[r2SCAN+SOC] W2N [Pmmn, no. 59]: average volume per atom = 12.1 Å³/atom
[HSE06] TiNi2 [Fd-3m], -0.8% uniaxial strain along [001]: average volume per atom = 12.2 Å³/atom
[PBEsol] BaSrMgB2O6 [Cm, no. 8]: εs = 11.9
[r2SCAN] V2TaC2 [C2/c]: D_calc = 9.159 g/cc, mean nearest-neighbour distance = 2.023 Å, cell parameter a = 5.212 Å, cell parameter along the b axis = 8.764 Å, c lattice constant = 5.214 Å, interaxial angle β in the conventional cell = 110.9 degrees
[r2SCAN] Ag3VTe4 [P-43m, no. 215]: D_calc = 5.604 g/cc, mean nearest-neighbour distance = 2.654 Å, cell parameter a = 6.401 Å, mean bond length between the Ag site and its 4 nearest neighbours = 2.723 Å
[PBEsol+DMFT] Nb2H [C2/m, no. 12]: largest paramagnetic-state d-shell local moment at long times = 0.051 μ_B, largest instantaneous d-electron local moment = 1.719 μ_B, mass enhancement m*/m = 1.109
[r2SCAN] β-Sn, +1% isotropic strain within the (110) plane: lowest zone-centre optic mode frequency (negative when imaginary) = 49.05 cm⁻¹
[HSE06] xenotime-type ScPO4: calculated electronic band gap = 6.72 eV [experiment: optical gap = 7.5 eV (powder, exciton peak in VUV luminescence excitation spectrum)]